Compound, Space group, Case, Theory, Mean atomic volume [Å^3/atom], measured
hexagonal-diamond Ge, P6₃/mmc, +1.5% biaxial strain parallel to (0001), SevenNet-l3i5 (machine-learned potential), 24, "unstrained Ge (Fd-3m): volume = 22.64 Å³/atom (298 K, diffraction)"
AgIn, Pm3̄m, -, PBE, 22, -
MgHf₂O₅, Cmcm, -0.8% [010] uniaxial strain, SevenNet-0 (machine-learned potential), 13, -
Ti2WMoSi4, Pmm2, -3% biaxial strain in the (001) plane, PBEsol, 14, -